Computed values

We ran rev-vdW-DF2 on neutral Si_i in ordered PtGe0.5Si0.5 (Pm) (32-site supercell) and found that its density of states within about 0.4 eV of the Fermi energy is 0.316 states/eV per atom.

We ran HSE06@PBE on a (110)-oriented film of barium chloride (about 10 Å thick, with lead in place of the outermost barium) and found that its calculated direct gap E_g,dir is 5.039 eV.

When the InAlPSb(11-20) surface (R3m) (10.8 Å slab) is calculated with DFT-r2SCAN, the electron affinity is 4.1 eV.

When the (11-20) surface of Hg2STe (R3m) (6.6 Å film) is calculated with DFT-PBEsol, the calculated E_g is 0.8 eV.

When the Ga3Al2As3Sb2(11-20) surface (R3m) (4.1 Å slab) is calculated with PET-OMat-S (machine-learned potential), the surface formation energy is 0.4 J/m².

When In0.75Ga0.25P (P63mc) is measured, the band gap is 1.6 eV (nanostructure, 10 K, photoluminescence assigned to band-to-band emission). We ran DFT-PBE on a neutral P-on-Ga antisite in In3GaP4 (Amm2) (32-atom cell) and found that its calculated max. energy gap near E_F is 0.269 eV and its calculated energy separation between the highest filled and lowest empty states is 0.269 eV.

When GaSn (I-4m2) is calculated with DFT (LDA) (remark: doubtful: it includes the strain energy of another functional's geometry), the E_f is 0.1 eV per atom.

When Cd2HgSTe2 (Imm2) is calculated with DFT (LDA), the incompressibility is 51 GPa.